compound & space group & case & functional & volume [Å^3/atom] & expt. \\
\hline
FeCo9Ni2 & P3m1, no. 156 & - & HSE06 hybrid DFT & 11.9 & - \\
MgCu4P2 & R-3m, no. 166 & uniaxial strain ∥ [11-20]: -1% & r2SCAN meta-GGA & 13.6 & - \\
InAl5As3P3 & P3m1 & -0.75% uniaxial strain along [11-20] & GFN1-xTB (tight binding) & 22.3 & - \\
NiSbSe4 & C2/m, no. 12 & - & rVV10 & 23.3 & - \\
VW3S4Se4 & Imm2, no. 44 & - & r2SCAN+D3(BJ) & 19.1 & - \\
RbAgSiCl6 & P312, no. 149 & under 2 GPa & HSE06 hybrid DFT & 26.9 & - \\
Cu2HgSnSe2S2 & Fmm2, no. 42 & +1.6% (001) biaxial strain & SevenNet-0 (machine-learned potential) & 23.9 & - \\
LaSn2NbO6 & R-3, no. 148 & - & r2SCAN meta-GGA & 15.3 & - \\
C20Cl14N4 & P-1, no. 2 & under 3 GPa & rVV10 & 14.6 & - \\
NiCu5 & Cmmm, no. 65 & - & r2SCAN meta-GGA & 11.2 & - \\
sphalerite ZnTe & - & - & Stillinger-Weber (force field) & 28.4 & volume = 28.08 Å³/atom (diffraction) \\
PdNi & Cmcm, no. 63 & ferromagnetic & DFT (PBEsol) & 12.7 & - \\
Mg3Pt3Zn2 & Immm, no. 71 & +1% (001) biaxial strain & DFT (PBEsol) & 15.2 & - \\
As2S3 & P-1, no. 2 & +1% (001) biaxial strain & r2SCAN+D3(BJ) & 25.0 & unstrained As2S3 (P-1): volume = 24.42 Å³/atom (diffraction) \\
Ti2Nb2Cr6CoNi & P2/m, no. 10 & - & r2SCAN+rVV10 & 13.1 & - \\
VMo2PtTe8 & P2/m, no. 10 & - & rev-vdW-DF2 & 25.9 & - \\